Simulation summary

Calculations on FeRu₂Sn₃ (#74) with PBEsol yield a crystal density of 9.028 g/cm³, a mean nearest-neighbour (NN) spacing of 2.639 Å, a cell length a of 8.779 Å, a unit cell dimension b of 9.621 Å, a c lattice constant of 5.350 Å and an avg. distance from Fe to its 10 NNs of 2.711 Å.

Calculations on the (001) surface of Fe (Fm-3m) (6.8 Å film) with LDA yield a work function φ of 5.1 eV. Measurements on Fe (Im-3m) find a work function of 4.67 eV ((001) face).

With r2SCAN+D3(BJ)-ATM, we obtain for substitutional Ta on the Zr site (Ta(Zr)) in ZrSnPtS₆ (#156) (1/4 substitution) a calculated widest band gap in the vicinity of the Fermi level of 0.552 eV and a calculated gap between the highest occupied and lowest unoccupied levels of 0.000 eV.

With HSE06, we obtain for the (10-10) face of RbBS₂ (#167) (film thickness 7.6 Å) an IP of 5.3 eV.

With HISS, we obtain for a (100) film of RuRh4Pt4 (about 8 Å thick (on the ordered crystal's own axes), with Ni for the outermost Pt) a calculated band gap of 0.0 eV.

Calculations on the neutral Si vacancy (V(Si)) (site 1 of 2) in NpSi₃ (#123) (32-site supercell) with PBEsol yield a mean radial shift ⟨Δr⟩ of the defect's first neighbours (negative if inward) of -0.020 Å and a largest atomic shift in the host crystal of 0.049 Å.

Calculations on TiPt₂Al₄ (#166) with PET-OMat-S (machine-learned potential) yield a bulk modulus K of 140 GPa.

Calculations on Pb₈S₃Se₄Te (#123) with PBE0 yield a calculated widest band gap in the vicinity of the Fermi level of 1.201 eV and a calculated gap between the highest occupied and lowest unoccupied levels of 1.201 eV.

Calculations on BaAl2Te4 (P4/nbm) with PBEsol yield a formation energy per atom of -0.9 eV atom⁻¹.

Calculations on In substituting for Mo (site 1 of 2) in γ'-MoC (P63/mmc) (1 in 16) with LDA yield a near-Fermi-level density of states (DOS, window half-width ≈ 0.4 eV) of 0.435 states/eV per atom.

Calculations on the (110) face of Pd₂AgGa (#123) (film thickness 4.1 Å) with HSE06 yield a work function φ of 4.2 eV.

With PBEsol, we obtain for a neutral As antisite on the Ni site (As(Ni)) in SrNi₂As₂O₈ (#148) (52-site supercell) a total spin magnetic moment of the cell of 13 μB and a max. atomic spin moment m_s of 1.537 μB.

Calculations on the (100) face of V₂MoAu (#129) (film thickness 9.2 Å) with PBEsol yield a work function φ of 4.1 eV.

With HSE06, we obtain for the neutral P vacancy (V(P)) in CeNi₂P₂ (#139) (25-site supercell, all Δμ = 0 relative to the elemental phases) (remark: doubtful: it includes the strain energy of another functional's geometry) an E_f of 2.8 eV.

Calculations on substitutional vanadium on the Si site (10-fold site) in Nb₅Si₃ (#69) (1/12 substitution) with r2SCAN yield a substitution energy E_sub of 3.0 eV.

With PBEsol, we obtain for the neutral Cs vacancy (V(Cs)) (next to 4 As and 8 Cs) in Cs₃As (#185) (24-site supercell) a near-Fermi-level density of states (DOS, window half-width ≈ 0.4 eV) of 1.010 states/eV per atom.

Calculations on Li substituting for Nb in NbIr (P4/mmm) (1 in 16) with HSE06 yield a near-Fermi-level density of states (DOS, window half-width ≈ 0.4 eV) of 0.582 states/eV per atom.

With PET-OMat-S (machine-learned potential), we obtain for the (11-20) face of CaMgAu₄In₂ (#166) (film thickness 7.1 Å) an E_surf of 0.6 J m⁻².

With HSE06, we obtain for NiSeO₃ (#62) (remark: not the ground state) a volume per atom of 11 Å^3/atom.

Calculations on a two-dimensional crystal of HfS₂ (#166) (thickness of 3 layers) with HSE06+D3 yield an IP of 7.0 eV.

With BEEF-vdW, we obtain for a neutral Au antisite on the Zn site (Au(Zn)) in Pd₂AuZn (#123) (32-site supercell) a near-Fermi-level density of states (DOS, window half-width ≈ 0.4 eV) of 0.272 states/eV per atom.

With MACE-MPA-0 (machine-learned potential), we obtain for substitutional Br on the Te site (Br(Te)) (2-fold site) in Al₅Sb₃Te₃ (#6) (1/9 substitution) a substitution energy E_sub of -0.8 eV.

With PBEsol, we obtain for a (100) film of HfPd2Cu (about 8 Å thick ({110} on the underlying tetragonal axes)) a calculated band gap of 0.0 eV.

With HISS, we obtain for the (100) face of In₃Al₂AsSb₄ (#5) (film thickness 14.9 Å) a calculated E_g (direct) of 1.430 eV.